First-principles data

Within r2SCAN+rVV10, the ruthenium bismuth bromide RuBi4Br2 in I4/m, #87 (remark: doubtful: the cell's symmetry or starting geometry may have kept it from a lower structure) is found to have a theoretical band gap of 0.74 eV.
wolframite-type GaTaO4 (+2% equibiaxial strain in (001)) was studied in r2SCANh, where its theoretical band gap equals 4.94 eV. Experiment gives unstrained GaTaO4 (P2/c) a band gap of 4.61 eV (powder, diffuse reflectance).
C6 Mo3 Si2 Ti1 in P3m1, #156 was studied in HSE06, where its theoretical band gap equals 0.00 eV.
C10H18 in P21/c (at 0.5 GPa) was studied in rVV10, where its theoretical band gap equals 6.02 eV.
Within HSE12, the sodium mercury gallium oxide NaHg2GaO4 in I-42m, #121 is found to have a theoretical band gap of 1.64 eV.
Within SCAN+rVV10, Mg2HfIn intermetallic in P4/mmm, #123 is found to have a theoretical band gap of 0.00 eV.
Within r2SCAN, B2 CoFe in Pm-3m, #221 (+4.5% biaxial (110) strain at constant perpendicular cell length) is found to have a theoretical band gap of 0.00 eV. Experiment gives unstrained CoFe (phase not stated) a band gap of 0 eV (metallic, no gap).
CuPbF6 in P-31c was studied in TASK, where its theoretical band gap equals 0.00 eV.
Within r2SCAN, Ta5Al intermetallic in Cmmm, #65 is found to have a theoretical band gap of 0.00 eV.
the potassium rubidium silver oxide KRb2Ag3O6 in P2/m, #10 was studied in MVS, where its theoretical band gap equals 0.94 eV.
Within PBEsol, Pt2NiSn intermetallic in P4/mmm, #123 is found to have a theoretical band gap of 0.00 eV.
the zirconium telluride Zr5Te4 in I4/m, #87 was studied in MS-PBEl, where its theoretical band gap equals 0.00 eV.
Within sX-LDA, a nanosheet of Se1 Sn2 Te1 (at the lattice parameters of Ge2SeTe) is found to have a theoretical band gap of 0.00 eV.
Within vdW-DF, Mg2MoO5 in Cmcm (at 5 GPa) is found to have a theoretical band gap of 1.71 eV.
Within GW (G0W0 from PBE), the calcium hafnium lead oxide CaHfPb2O6 in P4mm, #99 is found to have a theoretical band gap of 1.50 eV.
hcp Fe in P63/mmc, #194 was studied in HSE06, where its theoretical band gap equals 0.00 eV. As measured, Fe (Im-3m) has a band gap of 0 eV (a metal, no gap).